Calculated properties

Calculations on HfVTiO6 in P3m1 (at 10 GPa) with LDA yield a lattice constant a of 3.388 angstrom, a unit cell dimension c of 8.107 angstrom, a calculated density of 7.694 g/cm³ and a mean nearest-neighbor separation of 1.999 angstrom.

Calculations on HfTa4C5 in C2/m (-0.8% uniaxial strain along [010]) with PBEsol yield a lattice constant a of 10.52 angstrom, a unit-cell edge length b of 3.136 angstrom, a unit cell dimension c of 7.764 angstrom, a calculated density of 14.36 g/cm³, a mean nearest-neighbor separation of 2.220 angstrom and a smallest first-neighbour distance of hafnium of 2.260 angstrom.

With r²SCAN, we obtain for VTi4CN4 in #71 (-0.8% biaxial strain in the (001) plane) a lattice constant a of 2.966 angstrom, a unit-cell edge length b of 4.182 angstrom, a unit cell dimension c of 15.06 angstrom, a calculated density of 5.518 g/cm³, a mean nearest-neighbor separation of 2.091 angstrom and a smallest first-neighbour distance of nitrogen of 2.091 angstrom.

Calculations on NbTaP2 in #7 (+2% biaxial strain in the (001) plane) with PBEsol yield a lattice constant a of 4.781 angstrom, a unit-cell edge length b of 4.782 angstrom, a unit cell dimension c of 6.034 angstrom, a calculated density of 8.804 g/cm³, a mean nearest-neighbor separation of 2.522 angstrom and a smallest first-neighbour distance of tantalum of 2.524 angstrom.

Calculations on NiFe in C2/m (+0.8% uniaxial strain along [001]) with PBE yield a lattice constant a of 8.315 angstrom, a unit-cell edge length b of 2.511 angstrom, a unit cell dimension c of 4.428 angstrom, a calculated density of 8.354 g/cm³, a mean nearest-neighbor separation of 2.458 angstrom and a smallest first-neighbour distance of nickel of 2.458 angstrom. In the lab, unstrained NiFe (tetrataenite, P4/mmm) shows a density of 8.28 g/cm³.

With PBEsol, we obtain for PdBi in #194 (+2.4% uniaxial strain along [1-100]) a lattice constant a of 4.324 angstrom, a unit cell dimension c of 5.590 angstrom, a calculated density of 11.80 g/cm³, a mean nearest-neighbor separation of 2.815 angstrom, a smallest first-neighbour distance of palladium of 2.795 angstrom and a distance from Pd to its farthest first-shell neighbor of 2.851 angstrom. As measured, unstrained PdBi (sobolevskite, P63/mmc) has a = 4.23, c = 5.69 Å and a density of 11.88 g/cm³ (X-ray density).

With PBE, we obtain for a two-dimensional crystal of GeBiSbTe4 a lattice constant a of 4.324 angstrom, a mean nearest-neighbor separation of 3.025 angstrom and a thickness t measured between outermost atomic centres of 10.96 angstrom.

With r²SCAN, we obtain for B2 RuAl in Pm-3m a lattice constant a of 2.982 angstrom, a calculated density of 8.019 g/cm³ and a mean nearest-neighbor separation of 2.582 angstrom. As measured, it has a = 2.992 Å (quoted from Fleischer et al.) and a density of 7.95 g/cm³ (B2).

Calculations on Pt3TiSi4 in #6 with PBE yield a lattice constant a of 5.586 angstrom, a unit-cell edge length b of 3.574 angstrom, a unit cell dimension c of 6.222 angstrom, a calculated density of 9.964 g/cm³, a mean nearest-neighbor separation of 2.464 angstrom and an angle between the a and c axes of the conventional cell of 90.12 °.

With LDA, we obtain for TiMoN2 in P63/mmc (-2% biaxial strain in the (0001) plane) a lattice constant a of 2.761 angstrom, a unit cell dimension c of 11.09 angstrom, a calculated density of 7.791 g/cm³, a mean nearest-neighbor separation of 2.107 angstrom, a smallest first-neighbour distance of titanium of 2.125 angstrom and a distance from Ti to its farthest first-shell neighbor of 2.125 angstrom.

Calculations on MoNaS3 in #221 with LDA yield a lattice constant a of 4.659 angstrom, a calculated density of 3.532 g/cm³, a mean nearest-neighbor separation of 2.523 angstrom, a smallest first-neighbour distance of sulfur of 2.330 angstrom and a distance from S to its farthest first-shell neighbor of 2.330 angstrom.

Calculations on Ni3Pt5 in #35 with PBE yield a lattice constant a of 5.451 angstrom, a unit-cell edge length b of 7.620 angstrom, a unit cell dimension c of 5.426 angstrom, a calculated density of 16.97 g/cm³ and a mean nearest-neighbor separation of 2.627 angstrom.

Calculations on SbTaP2I2 in #187 (at 1.5 GPa) with PBE+D3(BJ) yield a lattice constant a of 3.790 angstrom, a unit cell dimension c of 12.31 angstrom, a calculated density of 6.706 g/cm³, a mean nearest-neighbor separation of 2.766 angstrom, a smallest first-neighbour distance of tantalum of 2.477 angstrom and a distance from Ta to its farthest first-shell neighbor of 2.477 angstrom.

Calculations on SnZrMg4O8 in #10 with r²SCAN yield a lattice constant a of 5.139 angstrom, a unit-cell edge length b of 3.092 angstrom, a unit cell dimension c of 9.915 angstrom, a calculated density of 4.587 g/cm³, a mean nearest-neighbor separation of 2.030 angstrom and an angle between the a and c axes of the conventional cell of 90.44 °.

Calculations on InSc4N5 in #12 (+1% uniaxial strain along [100]) with PBEsol yield a lattice constant a of 10.64 angstrom, a unit-cell edge length b of 3.188 angstrom, a unit cell dimension c of 7.795 angstrom, a calculated density of 5.272 g/cm³, a mean nearest-neighbor separation of 2.211 angstrom and a smallest first-neighbour distance of scandium of 2.189 angstrom.

With PBEsol, we obtain for Ni2Al5 in I4/mmm (-1.2% uniaxial strain along [110]) a lattice constant a of 2.805 angstrom, a unit cell dimension c of 24.26 angstrom, a calculated density of 4.389 g/cm³, a mean nearest-neighbor separation of 2.556 angstrom, a smallest first-neighbour distance of aluminum of 2.446 angstrom and a distance from Al to its farthest first-shell neighbor of 2.895 angstrom.

Calculations on Ag5In3O4 in #12 (at 4 GPa) with PBE yield a lattice constant a of 11.09 angstrom, a unit-cell edge length b of 7.799 angstrom, a unit cell dimension c of 6.122 angstrom, a calculated density of 6.992 g/cm³, a mean nearest-neighbor separation of 2.111 angstrom and a smallest first-neighbour distance of indium of 2.191 angstrom.

With rev-vdW-DF2, we obtain for ZrAlGeN in #187 (at 1.5 GPa) a lattice constant a of 3.345 angstrom, a unit cell dimension c of 14.97 angstrom, a calculated density of 4.689 g/cm³, a mean nearest-neighbor separation of 2.423 angstrom and an average Zr-site bond length (3 nearest neighbors) of 2.064 angstrom.

Calculations on LuScTa2Se8 in Cm (-3% biaxial strain in the (010) plane) with PBE yield a lattice constant a of 18.72 angstrom, a unit-cell edge length b of 5.117 angstrom, a unit cell dimension c of 6.647 angstrom, a calculated density of 6.338 g/cm³, a mean nearest-neighbor separation of 2.520 angstrom and a smallest first-neighbour distance of selenium of 2.348 angstrom.

Calculations on Sn2Cu3Co3 in #166 with PBEsol yield a lattice constant a of 4.173 angstrom, a unit cell dimension c of 20.86 angstrom, a calculated density of 9.576 g/cm³ and a mean nearest-neighbor separation of 2.522 angstrom.

With PBEsol, we obtain for TiS (titanium(II) sulfide) in #194 (-1.6% uniaxial strain along [0001]) a lattice constant a of 3.226 angstrom, a unit cell dimension c of 6.313 angstrom, a calculated density of 4.664 g/cm³, a mean nearest-neighbor separation of 2.442 angstrom, a smallest first-neighbour distance of sulfur of 2.442 angstrom and a distance from S to its farthest first-shell neighbor of 2.442 angstrom. Experiment gives unstrained TiS (P63/mmc) a = 3.305, c = 6.36 Å. Experiment gives unstrained TiS (hexagonal, P63/mmc) a density of 4.46 g/cm³ (theoretical density).

Calculations on RuCuBaAs2 in #119 (+0.5% biaxial strain in the (001) plane) with r²SCAN yield a lattice constant a of 4.117 angstrom, a unit cell dimension c of 12.65 angstrom, a calculated density of 6.995 g/cm³, a mean nearest-neighbor separation of 2.638 angstrom, a smallest first-neighbour distance of ruthenium of 2.434 angstrom and a distance from Ru to its farthest first-shell neighbor of 2.434 angstrom.

Calculations on Ga3Ag3Ca2 in #6 (-1.5% biaxial strain in the (010) plane) with PBE yield a lattice constant a of 5.849 angstrom, a unit-cell edge length b of 4.534 angstrom, a unit cell dimension c of 6.999 angstrom, a calculated density of 6.029 g/cm³, a mean nearest-neighbor separation of 2.853 angstrom and a smallest first-neighbour distance of calcium of 3.109 angstrom.

With PBEsol, we obtain for SnTiBa2O6 in #123 (-3% biaxial strain in the (110) plane) a lattice constant a of 5.711 angstrom, a unit cell dimension c of 3.951 angstrom, a calculated density of 6.932 g/cm³, a mean nearest-neighbor separation of 2.127 angstrom, a smallest first-neighbour distance of tin of 1.975 angstrom and a distance from Sn to its farthest first-shell neighbor of 2.125 angstrom.